Computed values

Q: What does PBE give for the neutral copper vacancy in RbLiCu$_2$Te$_2$ (rubidium lithium copper telluride) [No. 164] (24-site supercell)?
A: The calculated largest energy gap near the Fermi level is 0.789 eV and the calculated HOMO-LUMO gap is 0.000 eV.

Q: What does rev-vdW-DF2 give for P substituting for S in Ga2SeS [P-6m2] (1 in 8) (remark: doubtful: the moment doesn't fit the electron count, so bands are partly filled on this k-mesh)?
A: The total spin moment per cell is 0.556 μ_B and the maximum local spin moment is 0.059 μ_B.

Q: What does HSE06 give for an atomically thin sheet of AlIn$_3$Ga$_2$Se$_6$ (aluminum indium gallium selenide) (remark: doubtful)?
A: The ionization potential is 6.3 eV.

Task: estimate the PBEsol result for Cs2CdSe2O6 [R-3m].
Answer: cell length a 5.825 Å and lattice constant c 20.70 Å
Measurements on Cs2CdSe2O6 (R-3m) find a = 5.825, c = 20.801 Å (298 K, diffraction).

Q: What does HSE06@PBE give for a (010) film of GaAl2P3 (about 12 Å thick ({110} on the underlying cubic axes))?
A: The calculated minimum direct band gap is 2.519 eV.

Q: What does r2SCAN+rVV10 give for a slab model of the (001) surface of MnP (manganese phosphide) (thickness: approx. 9 Å) (remark: doubtful: a missing or small moment may come from starting with too little spin, or none)?
A: The density of states within about 0.2 eV of the Fermi energy is 1.154 states/eV per atom.

Q: What does HSE06@PBE give for a (10-10) film of AlAs (about 14 Å thick, with P for the outermost As)?
A: The electron affinity is 3.6 eV.

Q: What does PBE give for the chi-WCo$_3$ (0001) surface (8.2 Å slab)?
A: The surface energy is 2.7 J m⁻².